Compound, Symmetry, Case, Functional, Result, observed
monoclinic CdThF₆, #12, -, hybrid DFT (HSE06), calculated Eg 7.2 eV, -
Be2GeO4, I-42d, -, hybrid DFT (HSE06), "calculated smallest direct band-gap energy Eg,dir 6.00 eV", -
cubic trirubidium arsenide, #225, -, r2SCAN+rVV10, atomic volume 37 A^3/atom, -
monoclinic Ca₂PbIrO₆, #4, -, DFT (r2SCAN), heat of formation -1.9 eV/atom, -
tetragonal CaRu₄Ge₄Sb₂, #121, without spin polarization, DFT (r2SCAN), bulk elastic modulus 142 GPa, -
Zn2BeO3, Cmc21, -, DFT (PBE), shear modulus 65 GPa; Young's modulus 172 GPa, -
orthorhombic HoAu₄, #25, -, DFT (PBE), atomic volume 20 A^3/atom, HoAu4 (I4/m): volume 18.48 Å³/atom (diffraction)
cubic MgZrCo₄, #216, -, DFT (PBE), magnetization M 0.6 μB/atom, -
monoclinic Sr₃Ge₄O₅Se₆, #8, -, DFT (r2SCAN), calculated Eg 2.7 eV, -
monoclinic CsRbO, #11, -, r2SCAN+rVV10, magnetization M 0.0 μB/atom, -
HgIrF6, R-3, -, DFT (r2SCAN), magnetization M 0.0 μB/atom, -
VO2, C2/m, -, r2SCAN+U, heat of formation -2.4 eV/atom, VO2 (II): formation enthalpy -721 kJ/mol (298 K)
rhombohedral U₂Ru₃Si, #166, -, DFT (PBE), atomic volume 17 A^3/atom, -
monoclinic Rb₂Cd₂O₃, #14, -, hybrid DFT (HSE06), calculated Eg 2.0 eV, -
monoclinic Ca₂FeO₄, #12, -, r2SCAN+U, atomic volume 14 A^3/atom, -
monoclinic Pb₂FeSbO₆, #12, -, "the learned potential PET-OMATPES, at its own relaxed structure and not DFT's", equilibrium volume predicted by a machine-learned interatomic potential 15.76 A^3/atom; ML-potential energy of formation for structures optimised with the same potential -1.419 eV/atom; MLIP energy above competing phases (MLIP-relaxed structures) 76 meV/atom, -
orthorhombic NaCrH₃, #62, -, DFT (r2SCAN), magnetization M 0.0 μB/atom, -
RbInH2, Cmcm, -, DD-r2SCANH with spin-orbit coupling, "DD-r²SCANH direct–fundamental gap difference Eg,dir − Eg 0.03 eV", -
rhombohedral Ag₂Pb₃Se₄, #166, -, hybrid DFT (HSE06), calculated Eg 0.9 eV, -
hexagonal Au₂In₂Bi, #194, -, DFT (r2SCAN), shear modulus 17 GPa; Young's modulus 48 GPa, -
Cs2PoF6, Cmcm, -, hybrid DFT (HSE06), atomic volume 20 A^3/atom, -
TeS2, C2, -, r2SCAN+rVV10, density 3.86 g/cm³; E_coh per atom 2.85 eV/atom, -
orthorhombic Pb₂GaCl₇, #31, -, r2SCAN+rVV10, atomic volume 29 A^3/atom, -
cubic PaPtSn, #216, -, DFT (r2SCAN), atomic volume 25 A^3/atom, -